Computed values

According to TASK, SrAg₂SiS₄ (space group I4̄2m, no. 121) has a computed band gap of 2.02 eV. Experiment gives it a band gap of 2.08 eV (tetragonal Ag2BaGeS4 type, powder, diffuse reflectance).

At the r2SCAN+rVV10 level, Cs₂BaCdBiAs (space group Pmc2₁, no. 26) shows a computed band gap of 0.58 eV.

According to HSE06 hybrid DFT, TlYSe₂ (space group R3̄m, no. 166) has a computed band gap of 1.75 eV.

According to r2SCAN meta-GGA, Y₂B₅ (space group P2₁/c, no. 14) has a computed band gap of 0.00 eV.

At the r2SCAN+rVV10 level, Cu2Mg2CdTe4 (space group P-3m1) shows a computed band gap of 0.17 eV.

At the HSE06 hybrid DFT level, IrTaO₄ (space group P4̄2₁m, no. 113) shows a computed band gap of 2.70 eV.

At the G0W0 with spin-orbit coupling level, YNb₃O₆ (space group P6₃22, no. 182) shows a computed band gap of 2.18 eV.

According to r2SCAN+rVV10, YIn₁₁N₁₂ (space group Cmc2₁, no. 36) has a computed band gap of 0.41 eV.

At the r2SCAN meta-GGA level, scheelite-type RbOsO₄ shows a computed band gap of 0.51 eV.

At the HSE06 hybrid DFT level, yttrium oxyselenide (Y₂O₂Se) (space group I4/mmm, no. 139) shows a computed band gap of 2.96 eV.

At the r2SCAN meta-GGA level, lithium metavanadate (LiVO₃) (space group C2/c, no. 15) shows a computed band gap of 3.39 eV. Measurements on LiVO3 (C2/c) find a band gap of 3.1 eV (powder, 295 K, diffuse reflectance).

At the HSE06 hybrid DFT level, Y₂AgInTe₄ (space group R3m, no. 160) shows a computed band gap of 0.78 eV.

According to r2SCAN+rVV10, Mo₂SiSe₂S₄ (space group P3̄m1, no. 164) has a computed band gap of 0.00 eV.

At the r2SCAN+rVV10 level, K8SnBi4 (space group Fd-3m) (remark: without spin-orbit coupling) shows a computed band gap of 0.17 eV.

According to rVV10, HfNb₂S₉ (space group P2₁/m, no. 11) has a computed band gap of 0.00 eV.

At the evGW0 level, WMoO6 (space group Pm) shows a computed band gap of 3.41 eV.